compound & symmetry & case & experiment & theory & V/N [A^3/atom] \\
\hline
tetragonal Zr₂GeSiS₂ & P-4m2 & +1.6% biaxial strain in the (001) plane & - & LAK & 18 \\
LiCuS & F-43m & at 12 GPa & - & PBEsol & 12 \\
monoclinic LuYTa₂O₈ & P2 & - & - & MACE-MPA-0 (machine-learned potential) & 13 \\
cubic YCd₃ & Fm-3m & at 3 GPa & YCd3 (Fm-3m) at ambient pressure: volume 25.45 Å³/atom (diffraction) & r2SCAN & 22 \\
wurtzite zinc monosulfide & - & +0.5% uniaxial strain along [0001] & unstrained ZnS (P63mc): volume 19.81 Å³/atom (diffraction) & Stillinger-Weber (force field) & 20 \\
Cd4SSeTe2 & P3m1 & +2% uniaxial strain along [0001] & - & Stillinger-Weber (force field) & 30 \\
rhombohedral Al₂SbP & R-3m & - & - & MACE-MPA-0 (machine-learned potential) & 20 \\
tetragonal TaNbN₂ & P4/mmm & - & - & SevenNet-l3i5 (machine-learned potential) & 11 \\
trigonal SiGe & P3m1 & - & - & LAK & 22 \\
hexagonal GdAgGe & P-62m & - & volume 20.92 Å³/atom (diffraction) & PET-OMat-S (machine-learned potential) & 22 \\
monoclinic GeSi₃O₈ & P2/m & -3.6% uniaxial strain along [100] & - & PBE & 8 \\
tetragonal Hf₂Si₂PI & P4mm & - & - & r2SCAN & 20 \\